Relaxed structures from a DFT study of Ir on Mg's site in MgAl2O4 (Fd-3m)

They can include metastable forms and reference structures, such as a clean host or a free molecule. Learned potentials proposed many of the starting structures, and made any amorphous part.

A periodic cell (Al24IrMg11O48, charge +2, net moment 1 μB), relaxed in HSE06:
84
Lattice="-8.0847 -4.0424 4.0424 -4.0424 4.0424 8.0847 -4.0424 8.0847 -4.0424" pbc="T T T"
Al -4.026 5.992 -2.054
O -5.911 6.205 -1.95
O -4.125 6.213 -0.172
O -5.913 7.991 -0.157
Al -2.12 2.044 0.013
O -9.899 3.842 -0.001
Al -7.975 4.016 0.003
Al -6.033 6.075 -0.029
O -3.966 1.907 0.123
O -6.122 4.168 0.098
O -7.956 5.941 0.093
Ir -11.119 5.048 0.84
Mg -7.061 0.999 1.041
Mg -7.063 9.084 1.006
O -3.946 0.118 1.914
O -10.212 1.876 1.895
O -2.151 1.917 1.915
O -7.937 4.155 1.899
O -6.135 5.966 1.882
Al -2.079 0.02 2.002
Al -4.056 2.031 2.039
Al -6.03 4.05 2.029
Al -8.012 6.047 1.989
O -10.059 6.107 2.049
O -5.951 2.145 2.146
O -4.139 3.941 2.14
O -12.171 3.992 2.056
O -8.231 7.933 2.093
O -8.199 -0.135 2.156
Mg -5.039 -0.985 3.039
Mg -9.101 3.046 3.005
Mg -5.022 7.052 3.032
O -10.026 -0.097 3.923
O -5.935 3.955 3.945
O -8.232 6.145 3.874
O -10.014 7.934 3.882
O -8.286 -1.824 4.044
Al -8.121 0.103 4.049
Al -6.068 2.048 4.044
O -4.153 2.138 3.954
Al -4.038 4.036 4.044
Al -8.096 8.052 4.01
Al -12.109 4.057 4.085
O -10.221 4.157 4.144
Al -10.121 6.044 4.084
O -6.18 8.137 4.141
O -7.959 9.978 4.132
O -6.204 0.112 4.151
O -7.983 1.955 4.151
O -12.018 5.954 4.151
Mg -11.128 1.035 5.048
Mg -7.09 5.055 5.049
Mg -11.106 9.085 5.046
O -6.188 1.928 5.947
O -7.985 8.155 5.919
O -7.989 0.137 5.95
Al -6.09 0.06 6.038
O -12.015 4.15 5.959
O -3.905 4.167 6.038
O -10.219 5.948 5.958
Al -8.098 2.045 6.073
Al -10.105 4.036 6.079
Al -12.118 6.054 6.074
Al -6.073 8.058 6.065
O -10.002 2.137 6.181
O -8.204 3.944 6.188
O -14.034 6.178 6.196
O -5.943 6.157 6.198
O -12.24 7.972 6.197
Mg -9.1 -1.004 7.064
Mg -5.08 3.016 7.075
Mg -9.093 7.057 7.069
O -8.198 2.132 7.99
O -10.005 3.917 7.995
O -12.213 6.149 7.976
Al -10.096 2.022 8.085
Al -8.103 4.04 8.091
Al -14.118 5.955 8.084
O -10.214 0.113 8.207
O -12 1.897 8.211
O -6.169 4.173 8.201
Al -10.084 -0.018 10.054
O -10.232 1.885 10.081
Al -12.14 2.027 10.058

A periodic cell (Al24IrMg11O48, charge +1, net moment 2 μB), relaxed in HSE06 with forces of up to 0.18 eV/Å left:
84
Lattice="-8.0847 -4.0424 4.0424 -4.0424 4.0424 8.0847 -4.0424 8.0847 -4.0424" pbc="T T T"
Al -4.044 6.017 -2.047
O -5.952 6.164 -1.93
O -4.144 6.188 -0.147
O -5.939 7.977 -0.139
Al -2.107 2.042 0.016
O -9.881 3.819 -0.023
Al -7.991 4.012 0.007
Al -6.047 6.065 -0.02
O -3.968 1.91 0.121
O -6.132 4.152 0.108
O -7.956 5.936 0.098
Ir -11.114 5.044 0.836
Mg -7.058 0.997 1.038
Mg -7.057 9.095 1.003
O -3.953 0.11 1.915
O -10.211 1.881 1.903
O -2.159 1.91 1.918
O -7.94 4.154 1.908
O -6.146 5.959 1.893
Al -2.066 -0.006 2.005
Al -4.057 2.024 2.04
Al -6.04 4.05 2.033
Al -8.038 6.066 1.999
O -5.953 2.143 2.148
O -12.266 3.901 2.071
O -4.143 3.939 2.144
O -9.965 6.205 2.077
O -8.186 7.974 2.115
O -8.197 -0.126 2.155
Mg -9.101 3.045 3.003
Mg -5.028 7.061 3.024
Mg -5.048 -1.002 3.053
O -10.031 -0.089 3.927
O -5.938 3.951 3.947
O -8.204 6.162 3.902
O -9.998 7.96 3.906
O -8.302 -1.807 4.031
Al -6.065 2.044 4.05
O -4.152 2.14 3.951
Al -12.122 4.046 4.04
Al -4.037 4.038 4.049
Al -10.108 6.057 4.04
Al -8.084 8.066 4.021
Al -8.115 0.087 4.056
O -10.224 4.158 4.124
O -12.015 5.951 4.13
O -7.954 9.976 4.137
O -6.193 0.128 4.15
O -7.983 1.951 4.155
O -6.164 8.149 4.152
Mg -11.119 9.081 5.041
Mg -11.134 1.031 5.053
Mg -7.083 5.056 5.053
O -12.015 4.146 5.937
O -10.215 5.947 5.937
O -7.98 8.168 5.93
Al -6.061 0.043 6.048
O -7.98 0.141 5.957
O -6.179 1.932 5.955
O -3.908 4.164 6.008
Al -14.125 8.066 6.026
Al -8.092 2.042 6.073
Al -10.109 4.039 6.058
Al -12.113 6.049 6.057
Al -6.073 8.07 6.071
O -10.003 2.137 6.177
O -8.207 3.943 6.18
O -14.025 6.173 6.185
O -5.948 6.163 6.196
O -12.235 7.964 6.186
Mg -9.097 -1.009 7.051
Mg -5.061 3.027 7.091
Mg -9.099 7.061 7.059
O -8.203 2.134 7.985
O -10.007 3.922 7.982
O -12.199 6.136 7.964
Al -10.101 2.023 8.085
Al -8.106 4.042 8.089
Al -14.114 5.971 8.088
O -10.21 0.11 8.201
O -12.006 1.904 8.208
O -6.191 4.166 8.193
O -10.228 1.891 10.052
Al -12.139 2.029 10.077

A periodic cell (Al24IrMg11O48, net moment 3 μB), relaxed in HSE06:
84
Lattice="-8.0847 -4.0424 4.0424 -4.0424 4.0424 8.0847 -4.0424 8.0847 -4.0424" pbc="T T T"
Al -4.047 6.035 -2.015
O -5.967 6.156 -1.901
O -9.919 3.863 -0.188
O -4.159 6.156 -0.095
O -5.967 7.961 -0.094
Al -2.047 2.029 -0.012
Al -8.048 4.029 -0.013
Al -6.062 6.058 0.002
O -3.939 1.907 0.11
O -6.161 4.145 0.112
O -7.968 5.944 0.115
Mg -7.057 1.009 1.004
Ir -11.11 5.048 1.006
Mg -7.073 9.099 1.004
O -3.945 0.102 1.914
O -10.216 1.911 1.901
O -2.136 1.904 1.906
O -7.964 4.152 1.906
O -6.162 5.947 1.914
Al -2.052 -0.014 2.032
Al -4.043 2.017 2.022
Al -6.056 4.037 2.022
Al -8.05 6.07 2.029
O -8.197 -0.094 2.109
O -5.948 2.131 2.131
O -4.148 3.926 2.129
O -8.173 7.991 2.138
O -12.305 3.864 2.198
O -9.923 6.243 2.195
Mg -5.064 -1.028 3.046
Mg -9.104 3.043 3.014
Mg -5.048 7.074 3.029
O -8.258 -1.842 3.86
O -10.009 -0.094 3.92
O -4.15 2.131 3.928
O -5.945 3.932 3.929
O -8.173 6.182 3.944
O -9.979 7.991 3.944
Al -8.09 0.035 4.028
Al -6.058 2.027 4.039
Al -4.034 4.037 4.033
Al -8.076 8.089 4.041
O -7.971 1.927 4.146
Al -12.13 4.029 4.069
O -12.002 5.944 4.149
Al -10.089 6.07 4.067
O -6.166 8.191 4.147
O -6.172 0.12 4.153
O -10.211 4.152 4.154
O -7.964 9.997 4.154
Mg -7.069 5.045 5.048
Mg -11.114 9.099 5.044
Mg -11.114 1.009 5.06
O -7.964 0.12 5.945
O -3.92 4.154 5.939
O -6.164 1.928 5.953
O -12.005 4.145 5.956
O -10.203 5.947 5.955
O -7.97 8.191 5.951
Al -6.047 0.035 6.071
Al -8.078 2.027 6.06
Al -10.096 4.037 6.061
Al -12.115 6.057 6.056
O -9.987 2.131 6.169
O -8.189 3.932 6.173
O -14.018 6.155 6.15
O -5.963 6.182 6.154
O -12.212 7.961 6.151
Mg -9.072 -1.029 7.053
Mg -5.033 3.049 7.085
Mg -9.088 7.074 7.069
O -8.19 2.131 7.968
O -9.988 3.926 7.969
O -12.212 6.155 7.958
Al -10.095 2.017 8.074
Al -8.085 4.037 8.083
Al -14.132 6.034 8.07
O -10.203 0.102 8.172
O -12.007 1.906 8.179
O -6.178 4.154 8.198
O -10.211 1.904 9.982
Al -10.086 -0.014 10.065
Al -12.129 2.029 10.071
Al -14.146 4.046 10.099

A periodic cell (Al24IrMg11O48, charge -1, net moment 2 μB), relaxed in HSE06 with forces of up to 0.14 eV/Å left:
84
Lattice="-8.0847 -4.0424 4.0424 -4.0424 4.0424 8.0847 -4.0424 8.0847 -4.0424" pbc="T T T"
Al -4.024 6.089 -2.047
O -5.958 6.155 -1.926
O -9.859 3.796 -0.198
O -4.154 6.186 -0.138
O -5.97 7.952 -0.107
Al -8.026 4.014 -0.027
Al -6.062 6.067 -0.018
O -3.992 1.929 0.141
Al -2.104 2.071 0.13
O -6.155 4.153 0.104
O -7.96 5.939 0.088
Ir -11.181 5.127 0.397
Mg -7.081 9.108 0.97
Mg -7.085 0.964 1.064
O -4.039 0.074 1.941
O -10.171 1.892 1.89
O -7.968 4.159 1.886
O -6.172 5.959 1.894
Al -2.07 -0.009 2.044
O -2.327 1.863 2.045
Al -6.079 4.063 2.03
Al -8.108 6.073 1.993
Al -10.084 -0.009 2.076
Al -4.135 1.988 2.065
O -12.286 3.935 2.115
O -4.187 3.943 2.127
O -9.985 6.245 2.131
O -8.158 7.994 2.136
O -6.007 2.152 2.158
O -8.137 -0.201 2.265
Mg -9.11 3.072 3
Mg -5.031 7.062 3.005
Mg -5.151 -1.05 3.104
O -10.089 -0.003 3.929
O -4.207 2.14 3.945
O -5.956 3.98 3.936
O -8.168 6.169 3.926
Al -4.015 4.025 4
Al -12.121 4.061 3.985
Al -10.103 6.067 3.996
O -9.948 7.996 3.954
Al -8.058 8.071 4.045
Al -6.078 2.078 4.091
O -10.21 4.162 4.135
O -12.007 5.954 4.119
O -7.923 9.969 4.14
Al -8.121 0.099 4.174
O -6.191 0.184 4.209
O -7.983 1.988 4.182
O -6.117 8.141 4.19
O -8.516 -1.575 4.705
Mg -11.123 9.108 5.014
Mg -11.161 1.068 5.083
Mg -7.035 5.095 5.096
O -12.004 4.136 5.915
O -3.861 4.079 5.872
O -10.201 5.951 5.922
Al -14.069 8.009 5.944
O -7.944 8.177 5.945
O -6.121 2.026 5.99
Al -10.104 4.059 6.047
Al -12.094 6.033 6.025
Al -6.04 0.064 6.099
O -7.911 0.317 6.094
Al -8.036 2.124 6.107
O -13.988 6.111 6.134
O -12.179 7.93 6.129
O -9.987 2.171 6.166
O -8.198 3.996 6.195
O -5.857 6.132 6.304
Mg -8.997 -1.096 6.846
Mg -9.103 7.083 7.051
Mg -4.99 3.13 7.158
Al -10.076 2.004 8.04
O -8.188 2.195 7.987
O -10.026 3.94 7.968
O -12.178 6.115 7.952
O -10.167 0.069 8.095
Al -8.128 4.066 8.128
Al -14.094 5.995 8.068
O -11.996 1.901 8.192
O -6.232 4.183 8.246
O -10.135 1.849 9.912
Al -12.039 1.942 10.107

A periodic cell (Al24IrMg11O48, charge -2, net moment 1 μB), relaxed in HSE06:
84
Lattice="-8.0847 -4.0424 4.0424 -4.0424 4.0424 8.0847 -4.0424 8.0847 -4.0424" pbc="T T T"
Al -4.03 6.082 -1.999
Al -6.122 8.03 -1.99
O -5.979 6.124 -1.868
O -9.949 3.86 -0.181
O -4.143 6.148 -0.077
O -5.976 7.957 -0.08
Al -2.102 1.905 -0.006
Al -8.121 4.051 -0.003
Al -6.068 6.058 0.008
O -4 1.882 0.114
O -6.193 4.152 0.116
O -7.965 5.963 0.126
Mg -7.087 9.136 0.978
Mg -7.096 0.969 1.062
O -2.227 1.835 1.91
O -7.978 4.18 1.92
O -6.17 5.962 1.916
O -4.08 0.064 1.985
O -10.167 1.869 1.959
Al -4.099 1.966 2.023
Al -6.075 4.046 2.003
Al -8.062 6.103 2.024
Al -10.067 -0.033 2.06
O -5.995 2.153 2.131
O -4.166 3.918 2.067
O -8.135 -0.226 2.225
O -12.309 3.864 2.169
O -9.904 6.302 2.219
O -8.132 8.041 2.186
Mg -9.102 3.066 3.023
Mg -5.049 7.09 3.015
Mg -5.269 -1.113 3.168
O -8.537 -2.719 3.596
O -4.144 2.15 3.876
O -5.939 3.975 3.893
Al -3.965 4.006 3.939
O -8.179 6.208 3.947
O -9.907 -0.223 3.994
Al -12.129 4.053 4.002
O -9.941 8.041 3.996
Al -6.035 2.122 4.084
O -10.206 4.18 4.146
Al -10.101 6.103 4.064
Al -8.039 8.114 4.086
Al -7.961 0.002 4.178
O -7.955 1.962 4.172
O -11.998 5.962 4.161
O -6.127 8.208 4.183
O -7.939 10.009 4.187
O -6.043 0.314 4.256
Ir -7.229 -2.253 4.902
Mg -11.069 0.973 5.033
Mg -7.102 5.033 5.024
Mg -11.149 9.137 5.037
O -3.848 4.012 5.753
O -12.011 4.152 5.931
O -6.102 2.103 6.023
O -10.211 5.961 5.955
Al -14.114 8.029 6.007
O -7.944 8.208 5.999
Al -5.982 0.191 6.15
O -7.876 0.33 6.093
Al -8.043 2.129 6.094
O -9.998 2.156 6.133
Al -10.126 4.047 6.052
O -13.993 6.122 6.147
Al -12.118 6.058 6.058
O -6.04 6.197 6.089
O -12.203 7.957 6.149
O -8.235 3.977 6.187
Mg -8.947 -1.116 6.847
Mg -9.113 7.09 7.075
Mg -4.92 3.279 7.207
O -10.141 0.062 8.047
Al -10.104 1.965 8.028
O -8.252 2.155 7.986
O -10.063 3.919 7.962
O -12.199 6.144 7.982
O -12.014 1.881 8.13
Al -14.122 6.081 8.096
Al -8.191 4.009 8.161
O -6.377 4.012 8.277
O -10.217 1.835 9.902
Al -12.133 1.903 10.029

A periodic cell (Al24IrMg11O48, charge -3), relaxed in HSE06 with forces of up to 0.44 eV/Å left:
84
Lattice="-8.0847 -4.0424 4.0424 -4.0424 4.0424 8.0847 -4.0424 8.0847 -4.0424" pbc="T T T"
Al -4.035 6.089 -2.019
Al -6.136 8.046 -1.974
O -5.987 6.13 -1.893
O -9.859 3.794 -0.159
O -4.177 6.163 -0.091
O -5.996 7.945 -0.064
Al -8.059 4.026 -0.009
Al -6.08 6.064 0.005
O -3.998 1.905 0.139
Al -2.075 2.023 0.12
O -6.176 4.142 0.11
O -7.958 5.94 0.117
Mg -7.08 0.938 1.049
Mg -7.103 9.145 0.972
O -10.178 1.894 1.914
O -7.97 4.16 1.909
O -6.177 5.953 1.913
O -4.102 0.021 1.956
Al -4.155 1.928 2.05
Al -6.088 4.045 2.022
Al -8.108 6.084 2.02
Al -10.066 -0.018 2.085
O -2.351 1.809 2.06
O -6.023 2.141 2.138
O -4.203 3.918 2.073
Al -10.052 8.176 2.085
O -12.322 3.878 2.185
O -9.928 6.284 2.201
O -8.13 8.02 2.169
O -8.142 -0.168 2.253
Mg -9.112 3.067 3.013
Mg -5.036 7.07 3.014
Mg -5.337 -1.204 3.17
O -10.099 0.008 3.913
O -4.209 2.12 3.891
O -5.955 3.974 3.898
Al -3.97 4.015 3.916
Al -12.14 4.057 3.999
Al -10.098 6.089 4.008
O -8.139 6.186 3.968
O -9.94 8.021 3.997
Al -6.052 2.091 4.103
O -10.212 4.173 4.139
O -12.011 5.96 4.126
Al -8.053 8.089 4.072
Al -8.073 0.073 4.166
O -6.155 0.231 4.24
O -7.961 1.993 4.181
O -6.113 8.159 4.201
O -7.925 9.967 4.169
Ir -7.249 -2.853 4.268
O -8.579 -1.509 4.808
Mg -11.16 9.13 5.013
Mg -11.149 1.047 5.082
Mg -6.996 5.086 5.092
O -3.836 3.987 5.691
O -12.01 4.148 5.92
O -10.207 5.966 5.927
O -6.069 2.086 6.008
Al -10.095 4.07 6.034
Al -12.113 6.053 6.03
Al -14.114 8.055 6.013
O -7.948 8.186 5.967
O -7.859 0.343 6.112
Al -7.981 2.145 6.09
O -9.971 2.187 6.108
O -13.993 6.119 6.145
O -12.19 7.937 6.139
O -8.193 4.013 6.17
O -5.882 6.143 6.294
Mg -8.979 -1.115 6.798
Mg -9.099 7.083 7.065
Mg -4.838 3.313 7.221
O -8.174 2.2 7.931
O -10.028 3.946 7.921
O -10.151 0.053 7.963
Al -10.069 1.96 7.953
O -12.178 6.113 7.961
O -11.989 1.895 8.137
Al -8.144 4.041 8.138
Al -14.106 6.026 8.09
O -6.281 4.147 8.272
O -10.043 1.827 9.729
Al -11.96 1.867 10.176

A periodic cell (Al24IrMg11O48, charge +5, net moment 2 μB), relaxed in HSE06 with forces of up to 0.11 eV/Å left:
84
Lattice="-8.0847 -4.0424 4.0424 -4.0424 4.0424 8.0847 -4.0424 8.0847 -4.0424" pbc="T T T"
Al -4.031 5.851 -2.023
O -5.882 6.21 -1.952
O -4.092 6.234 -0.184
O -5.888 8.004 -0.17
Al -2.187 1.995 0.012
O -10.103 4.03 -0.005
Al -7.906 4.059 -0.006
Al -6.008 6.088 -0.036
O -3.981 1.884 0.133
O -6.101 4.19 0.089
O -7.954 5.965 0.096
Mg -7.083 1.009 1.033
Ir -11.107 5.042 1.017
Mg -7.077 9.101 0.992
O -3.987 0.112 1.909
O -10.218 1.861 1.904
O -2.111 1.877 1.892
O -7.981 4.198 1.868
O -6.096 5.971 1.859
Al -2.191 -0.005 2.013
Al -4.081 2.025 2.031
O -12.128 4.028 2.02
Al -6.009 4.045 2.014
O -10.111 6.087 2.01
Al -7.901 6.072 1.997
O -5.976 2.155 2.128
O -4.128 3.919 2.097
O -8.244 7.922 2.094
O -8.163 -0.185 2.188
Mg -5.078 -0.994 3.02
Mg -9.092 3.062 3.03
Mg -5.015 7.034 3.028
O -4.156 2.136 3.925
O -5.935 3.977 3.904
O -8.262 6.124 3.861
O -10.028 7.922 3.878
O -8.072 -2.022 4.048
O -9.934 -0.185 3.959
Al -8.08 0.188 4.043
Al -6.058 2.087 4.022
Al -4.038 4.028 3.989
Al -8.104 8.012 4.018
O -10.255 4.198 4.142
O -6.196 0.123 4.167
O -7.972 1.99 4.151
Al -12.128 4.059 4.217
O -12.027 5.965 4.168
Al -10.126 6.072 4.222
O -6.179 8.077 4.166
O -7.957 9.944 4.165
Mg -11.09 1.009 5.039
Mg -11.131 9.101 5.045
Mg -7.072 5.045 5.05
O -7.956 0.123 5.927
O -6.185 1.99 5.938
O -7.956 8.077 5.944
O -12.034 4.19 6.021
O -3.901 4.154 5.963
O -10.264 5.971 6.027
Al -6.071 0.193 6.052
Al -8.1 2.087 6.065
O -9.995 2.155 6.147
Al -10.108 4.045 6.114
Al -12.159 6.088 6.114
Al -6.033 7.999 6.089
O -8.218 3.977 6.188
O -5.882 6.104 6.241
O -14.075 6.21 6.241
O -12.293 8.004 6.234
Mg -9.103 -0.994 7.044
Mg -5.051 3.034 7.071
Mg -9.094 7.034 7.108
Al -10.092 2.025 8.042
O -8.198 2.136 7.967
O -10.025 3.919 7.994
O -12.307 6.234 8.03
O -10.213 0.112 8.135
O -11.99 1.884 8.142
Al -8.133 4.028 8.084
Al -14.146 5.851 8.092
O -6.159 4.154 8.222
Al -10.11 -0.005 9.932
Al -12.111 1.995 9.935
O -10.23 1.877 10.011

A periodic cell (Al24IrMg11O48, charge +5, net moment 2 μB), relaxed in DD-RSH-CAM with forces of up to 0.15 eV/Å left:
84
Lattice="-8.0847 -4.0424 4.0424 -4.0424 4.0424 8.0847 -4.0424 8.0847 -4.0424" pbc="T T T"
Al -4.033 5.863 -2.026
O -5.883 6.206 -1.94
O -4.11 6.217 -0.18
O -5.896 7.988 -0.163
Al -2.13 2.022 0.022
O -10.101 4.017 -0.012
Al -7.944 4.057 0.002
Al -6.02 6.066 -0.033
O -3.939 1.878 0.145
O -6.126 4.166 0.092
O -7.954 5.952 0.098
Ir -11.126 5.049 1.003
Mg -7.081 9.092 0.997
Mg -7.116 1.095 1.061
O -3.943 0.107 1.924
O -10.221 1.85 1.895
O -2.112 1.878 1.894
O -7.973 4.182 1.873
O -6.127 5.958 1.864
Al -2.12 -0.002 2.036
Al -4.057 2.038 2.047
O -12.123 4.006 2.034
Al -6.023 4.052 2.015
O -10.113 6.091 2.015
Al -7.945 6.062 1.986
O -5.954 2.161 2.144
O -4.14 3.926 2.123
O -8.253 7.922 2.103
O -8.156 -0.156 2.167
Mg -5.066 -0.99 3.04
Mg -9.101 3.05 3.013
Mg -5.038 7.03 3.017
O -9.924 -0.163 3.943
O -4.162 2.147 3.935
O -5.942 3.979 3.922
O -8.275 6.128 3.862
O -10.029 7.928 3.878
O -8.072 -1.983 4.02
Al -8.072 0.174 4.039
Al -6.056 2.09 4.039
Al -4.043 4.033 4.008
Al -8.109 8.017 4.02
O -10.26 4.184 4.136
O -6.199 0.151 4.174
O -7.98 1.995 4.179
Al -12.148 4.05 4.153
O -12.029 5.947 4.17
Al -10.144 6.082 4.173
O -6.185 8.088 4.16
O -7.96 9.934 4.164
Mg -11.108 0.996 5.029
Mg -7.066 5.099 5.042
Mg -11.118 9.086 5.069
O -7.963 0.136 5.932
O -7.961 8.084 5.944
O -6.212 1.991 5.955
Al -10.192 4.025 5.988
O -12.041 4.167 5.982
O -3.896 4.182 5.95
O -10.275 5.948 5.991
Al -6.07 0.172 6.055
Al -8.115 2.026 6.087
Al -12.172 6.085 6.097
Al -6.04 8.015 6.077
O -9.999 2.148 6.156
O -5.873 6.127 6.237
O -14.073 6.203 6.234
O -12.305 7.992 6.234
O -8.311 3.995 6.287
Mg -9.096 -1.013 7.052
Mg -5.026 3.029 7.064
Mg -9.097 7.016 7.103
O -9.935 3.952 7.913
Al -10.065 1.944 8.031
O -8.192 2.137 7.977
O -12.308 6.22 8.005
O -11.957 1.918 8.146
Al -14.159 5.866 8.086
O -10.21 0.095 8.154
Al -7.998 4.015 8.167
O -6.138 4.159 8.226
Al -10.117 -0.009 9.971
O -10.208 1.909 9.96
Al -12.09 2.019 9.957

A periodic cell (Al24IrMg11O48, charge +4, net moment 1 μB), relaxed in DD-RSH-CAM with forces of up to 0.19 eV/Å left:
84
Lattice="-8.0847 -4.0424 4.0424 -4.0424 4.0424 8.0847 -4.0424 8.0847 -4.0424" pbc="T T T"
Al -4.032 5.865 -2.018
O -5.884 6.208 -1.942
O -4.115 6.213 -0.167
O -5.889 7.992 -0.167
Al -2.162 2.004 0.005
O -10.063 4.053 0.031
Al -7.969 4.066 0.01
Al -6.026 6.076 -0.026
O -3.961 1.883 0.13
O -6.138 4.179 0.093
O -7.945 5.964 0.092
Mg -7.086 1.017 1.023
Ir -11.214 5.04 0.992
Mg -7.082 9.091 0.997
O -3.966 0.113 1.903
O -10.228 1.852 1.905
O -2.103 1.876 1.888
O -7.956 4.181 1.882
O -6.13 5.964 1.867
Al -2.167 -0.009 2.019
Al -4.072 2.027 2.03
Al -6.029 4.043 2.013
O -10.085 6.037 1.985
Al -7.961 6.053 1.984
O -5.959 2.151 2.128
O -4.141 3.918 2.106
O -12.076 3.983 2.087
O -8.26 7.916 2.1
O -8.18 -0.169 2.169
Mg -5.077 -0.999 3.021
Mg -9.102 3.063 3.025
Mg -5.036 7.039 3.024
O -9.94 -0.178 3.944
O -4.154 2.139 3.92
O -5.931 3.958 3.908
O -8.272 6.134 3.862
O -10.032 7.918 3.876
O -8.053 -1.953 3.999
Al -8.077 0.169 4.034
Al -6.056 2.072 4.02
Al -4.041 4.03 3.995
Al -8.113 8.017 4.016
O -6.196 0.137 4.158
O -7.974 1.976 4.15
Al -12.122 4.048 4.2
O -10.249 4.185 4.173
O -12.029 5.952 4.172
Al -10.139 6.062 4.188
O -6.193 8.103 4.158
O -7.966 9.95 4.17
Mg -11.09 1.006 5.045
Mg -7.078 5.045 5.042
Mg -11.132 9.095 5.052
O -7.964 0.124 5.921
O -6.192 1.964 5.934
O -7.967 8.091 5.941
Al -6.085 0.153 6.044
O -12.034 4.183 6.01
O -3.906 4.168 5.965
O -10.266 5.966 6.009
Al -8.1 2.074 6.065
Al -10.108 4.046 6.106
Al -12.164 6.085 6.11
Al -6.043 8.016 6.077
O -9.99 2.154 6.163
O -8.211 3.963 6.193
O -5.889 6.125 6.228
O -14.078 6.21 6.237
O -12.305 7.996 6.233
Mg -9.104 -0.991 7.06
Mg -5.057 3.024 7.059
Mg -9.106 7.038 7.107
O -8.196 2.142 7.965
O -10.013 3.925 7.983
O -12.315 6.227 8.015
O -11.996 1.887 8.146
Al -10.091 2.028 8.051
Al -8.125 4.029 8.083
Al -14.162 5.889 8.093
O -10.223 0.115 8.157
O -6.133 4.167 8.228
Al -12.11 2.007 9.944
Al -10.121 0 9.968
O -10.232 1.888 9.985

A periodic cell (Al24IrMg11O48, charge +3), relaxed in DD-RSH-CAM with forces of up to 0.12 eV/Å left:
84
Lattice="-8.0847 -4.0424 4.0424 -4.0424 4.0424 8.0847 -4.0424 8.0847 -4.0424" pbc="T T T"
Al -4.038 5.928 -2.028
O -5.906 6.203 -1.939
O -4.129 6.21 -0.165
O -5.912 7.986 -0.159
Al -2.134 2.004 0.004
O -10.034 3.998 -0.025
Al -7.989 4.055 0.003
Al -6.038 6.075 -0.024
O -3.959 1.888 0.119
O -6.149 4.172 0.095
O -7.961 5.955 0.099
Mg -7.087 1.007 1.021
Ir -11.149 5.033 0.979
Mg -7.082 9.091 0.999
O -3.959 0.111 1.899
O -10.226 1.872 1.901
O -2.133 1.887 1.892
O -7.969 4.174 1.885
O -6.145 5.957 1.875
Al -2.133 -0.002 2.011
Al -4.069 2.024 2.024
Al -6.041 4.039 2.016
Al -7.99 6.055 1.996
O -5.963 2.143 2.129
O -4.152 3.921 2.114
O -12.153 3.998 2.094
O -10.077 6.101 2.051
O -8.242 7.927 2.109
O -8.19 -0.165 2.165
Mg -5.067 -1 3.015
Mg -9.096 3.043 3.032
Mg -5.038 7.046 3.023
O -9.963 -0.165 3.938
O -4.161 2.135 3.922
O -5.944 3.945 3.914
O -8.25 6.144 3.877
O -10.019 7.927 3.886
O -8.127 -1.944 4.002
Al -8.083 0.104 4.045
Al -6.064 2.049 4.026
Al -4.05 4.029 4.008
Al -8.106 8.034 4.021
Al -12.125 4.055 4.139
Al -10.132 6.055 4.138
O -6.195 0.118 4.156
O -7.977 1.939 4.151
O -10.243 4.174 4.158
O -12.029 5.955 4.167
O -6.189 8.128 4.156
O -7.966 9.969 4.162
Mg -11.107 1.007 5.041
Mg -7.082 5.044 5.045
Mg -11.129 9.091 5.046
O -7.972 0.118 5.933
O -6.192 1.934 5.936
O -7.972 8.128 5.939
Al -6.085 0.096 6.043
O -12.033 4.172 5.978
O -3.915 4.16 5.968
O -10.253 5.957 5.983
Al -8.102 2.049 6.064
Al -10.112 4.039 6.087
Al -12.152 6.075 6.09
Al -6.053 8.032 6.074
O -9.999 2.143 6.165
O -8.214 3.945 6.184
O -5.914 6.136 6.214
O -14.067 6.203 6.222
O -12.287 7.986 6.216
Mg -9.113 -1.001 7.06
Mg -5.069 3.019 7.059
Mg -9.105 7.046 7.089
O -8.206 2.135 7.966
O -10.014 3.921 7.976
O -12.293 6.21 7.998
Al -10.103 2.024 8.058
Al -8.12 4.029 8.078
Al -14.156 5.928 8.09
O -10.229 0.111 8.169
O -12.009 1.888 8.169
O -6.16 4.16 8.213
Al -10.117 -0.002 9.995
O -10.236 1.887 9.995
Al -12.123 2.004 9.994
